Computed values

| compound | symmetry | system | theory | remark | result | experiment |
|---|---|---|---|---|---|---|
| rhombohedral ordered Ge0.9Sn0.1 | R3m, No. 160 | - | PET-OMAD-S (machine-learned potential) | - | arithmetic mean of the Voigt and Reuss shear moduli 33.79 GPa; VRH Young's modulus 85.10 GPa; elastic tensor component C11 108.4 GPa; elastic tensor component C12 35.21 GPa; elastic tensor component C13 30.95 GPa; elastic tensor component C33 119.2 GPa | - |
| LuScTa2O8 | P2 | +0.75% uniaxial strain along [001] | DFT-PBE | - | mean atomic volume 12.5 A^3/atom | - |
| orthorhombic Ti2N2O | Cmc2_1, No. 36 | +3.6% shear strain between [100] and [001] | DFT (LDA) | - | CBM effective mass 0.93 m_0 | - |
| rhombohedral LaLuAl2O6 | R32, No. 155 | - | MACE-MPA-0 (machine-learned potential) | - | mean atomic volume 10.6 A^3/atom | - |
| trigonal AuNiSn2 | P-3m1, No. 164 | - | vdW-DF | - | calculated bandgap energy 0.00 eV | - |
| tetragonal RuNiSi4 | P4/mmm, No. 123 | - | DFT-PBE | - | enthalpy of formation -0.34 eV/atom | - |
| orthorhombic Cu2HgSnS4 | Pmn2_1, No. 31 | - | SevenNet-0 (machine-learned potential) | - | enthalpy of formation -0.30 eV/atom | - |
| WS3 | Pm-3m | - | DFT (LDA) | - | mean atomic volume 24.5 A^3/atom | - |
| W7Mo | P-4m2 | +0.8% uniaxial strain along [001] | DFT-PBE | - | mean density of states in a window of roughly ±0.2 eV centred on EF 0.327 states/eV per atom; strain-induced change in total energy 1.620 meV/atom; tension-positive uniaxial stress 4.112 GPa | - |
| cubic perovskite BaTiO3 | - | -1.2% biaxial strain in the (111) plane | DFT-PBE | - | mean atomic volume 12.9 A^3/atom | unstrained BaTiO3 (Pm-3m): volume = 12.89 Å³/atom (diffraction) |
| VTaNbC3 | P-3m1 | P-3m1 order with 33% unlike pairs | DFT-r2SCAN | - | mean atomic volume 10.5 A^3/atom | - |
| monoclinic TiSiO4 | P2_1, No. 4 | - | DFT-r2SCAN | doubtful | harmonic average of the effective mass of holes over crystal directions 1.795 m_0 | - |
| cubic double perovskite Ba2MgOsO6 | - | at 3 GPa | DFT-r2SCAN | - | total magnetic moment per atom 0.20 μB per atom | - |
| rhombohedral B2CS | R3m, No. 160 | at 3 GPa | DFT-PBEsol | - | CBM effective mass 0.35 m_0 | - |
| trigonal ordered Mg0.5Hg0.5O | P3m1, No. 156 | - | r2SCAN+D4 | doubtful: the result may have an error that comes from the set-up or the analysis | Poisson's ratio νH in the Hill approximation 0.467; longitudinal sound velocity vl (polycrystalline) 5.295 km s⁻¹ | - |
| 3R-CuInO2 | - | +0.75% biaxial strain in the (11-20) plane | PET-OMAD-S (machine-learned potential) | without LO-TO splitting | maximum zone-center phonon frequency (no LO-TO splitting) 638 1/cm | unstrained CuInO2 (3-layer polytype, R-3m): highest zone-centre phonon = 678 cm⁻¹ (powder, Raman) |
| monoclinic Sc3InAl2N6 | Cm, No. 8 | +0.75% biaxial strain in the (001) plane | r2SCAN+D3(BJ) | - | calculated bandgap energy 1.62 eV | - |
| monoclinic CsLiH4SO5 | Cm, No. 8 | -1.5% biaxial strain in the (001) plane | PET-OMat-S+D3(BJ) (machine-learned potential) | - | mean atomic volume 12.3 A^3/atom | unstrained CsLiH4SO5 (Cm): volume = 12.84 Å³/atom (diffraction) |
| rhombohedral Cd2Ge2N3Cl3 | R3, No. 146 | - | rVV10 | - | calculated smallest direct gap 0.937 eV | - |
| Mo3ZrS8 | P-6m2 | - | DFT (LDA) | - | mean atomic volume 17.8 A^3/atom | - |
| rhombohedral Rb3Au3Sb2 | R-3m, No. 166 | -2.25% uniaxial strain along [0001], other dimensions held | HSE06@PBE | - | calculated bandgap energy 1.62 eV | - |
| ilmenite-type NaNbO3 | R-3 | +1% uniaxial strain along [11-20] | optB86b-vdW | - | calculated bandgap energy 4.00 eV | unstrained NaNbO3 (Pbcm): band gap = 3.4 eV (photoconductivity) |
| cubic B4P3N | P-43m, No. 215 | - | DFT-PBE | - | harmonic average of the effective mass of holes over crystal directions 0.278 m_0; arithmetic mean of the Voigt and Reuss shear moduli 182.1 GPa; VRH Young's modulus 412.2 GPa; elastic tensor component C11 388.4 GPa; elastic tensor component C12 85.47 GPa | - |
| trigonal Li2H | P-3m1, No. 164 | - | DFT (LDA) | - | density ρ 0.768 g/cc; average nearest-neighbor distance 1.965 Å; lattice constant a 2.768 Å; Li-site bond length averaged over the 3 nearest neighbours 1.965 Å | - |
| monoclinic Zr6HfGeO16 | C2, No. 5 | - | DFT-PBEsol | - | CBM effective mass 1.57 m_0 | - |
| hexagonal InGaSeTe | P-6m2, No. 187 | - | PBE+D3(BJ) | doubtful: the gap is so narrow that the bands may be inverted | harmonic average of the effective mass of holes over crystal directions 0.090 m_0 | - |
| orthorhombic MoTi2VO8 | Cmm2, No. 35 | - | revPBE | doubtful: it includes the strain energy of another functional's geometry | enthalpy of formation -2.54 eV/atom | - |
| GaP | - | - | GFN1-xTB (tight binding) | - | HV (empirical estimate) 5.963 GPa; longitudinal sound velocity vl (polycrystalline) 5.718 km s⁻¹; transverse sound velocity vt of the polycrystalline aggregate 3.262 km s⁻¹; elastic Debye temperature θD 382.2 K | Knoop hardness = 950 kgf/mm² (zinc-blende), longitudinal speed of sound = 6.32 km/s (298 K), transverse speed of sound = 3.75 km/s, Debye temperature = 456 K (zincblende) |
| tetragonal HfWCN | P4/mmm, No. 123 | - | DFT-r2SCAN | doubtful: it includes the strain energy of another functional's geometry | enthalpy of formation -0.79 eV/atom | - |
| InSbSTe2 | - | sheet, on the lattice of BiSbSTe2 | HSE03 | - | calculated bandgap energy 0.88 eV | - |
| tetragonal ordered Mg0.5Zn0.5O | P-4m2, No. 115 | - | DFT-PBEsol | without LO-TO splitting | maximum zone-center phonon frequency (no LO-TO splitting) 531 1/cm | - |
| tetragonal TiSiGeNbO8 | I-4m2, No. 119 | - | DFT-PBEsol | - | mean atomic volume 10.6 A^3/atom | - |